First-principles data

formula  symmetry  functional  isotropic shear modulus [GPa]  isotropic Young's modulus [GPa]  isotropic Poisson's ratio  elastic constant C11 [GPa]  elastic constant C12 [GPa]  elastic constant C13 [GPa]  experiment
wurtzite AlN  P63mc  AM05  120  300  0.251  380  135  107  shear modulus = 128 GPa (isotropic average), Young's modulus = 345 GPa (bulk value), Poisson's ratio = 0.24 (ceramic, 298 K, hot-pressed), C11 = 419 GPa (wurtzite, ultrasonics), C12 = 140 GPa, C13 = 99 GPa (wurtzite, 298 K)
zinc-blende CuCl  F-43m  vdW-DF3-opt2  8.01  22.9  0.431  62.4  52.3  52.3  shear modulus = 8.78 GPa (zincblende, Hill average from single-crystal stiffnesses, ultrasonic pulse), Young's modulus = 24.8 GPa, Poisson's ratio = 0.396 (zincblende, Hill average from single-crystal stiffnesses, ultrasonic pulse), C11 = 45.4 GPa (single crystal, 300 K), C12 = 36.3 GPa (single crystal, 300 K)
eta-Ti4Ni2O  -  BEEF-vdW  72.0  189  0.311  265  118  118  Ti4Ni2O (phase not stated): Young's modulus = 261.9 GPa (reaction phase in brazed joint, nanoindentation)
greenockite (CdS)  -  r2SCAN+rVV10  15.8  43.8  0.384  85.3  55.2  47.9  shear modulus = 15 GPa (hexagonal, polycrystal, 293 K), Young's modulus = 42 GPa, Poisson's ratio = 0.38 (hexagonal, polycrystal, 293 K), C11 = 84.31 GPa (wurtzite, single crystal, 300 K, adiabatic), C12 = 50.4 GPa (wurtzite), C13 = 46.3 GPa (wurtzite)
face-centered cubic Al  -  rVV10  32.0  84.7  0.322  114  61.8  61.8  shear modulus = 26 GPa (fcc), Young's modulus = 70 GPa (thin rod), Poisson's ratio = 0.33 (cast), C11 = 107 GPa (fcc, single crystal), C12 = 61.9 GPa (fcc, single crystal, extrapolated to 0 K)
CsCl-type TmCd  Pm-3m  OFR2  32.3  83.8  0.298  90.5  58.3  58.3  -
alpha-BiB3O6  C2  SCAN  33.1  82.2  0.243  225  64.8  71.8  -
zinc-blende CuBr  -  r2SCAN0  11.1  30.8  0.387  53.5  41.3  41.3  C11 = 43.5 GPa, C12 = 34.9 GPa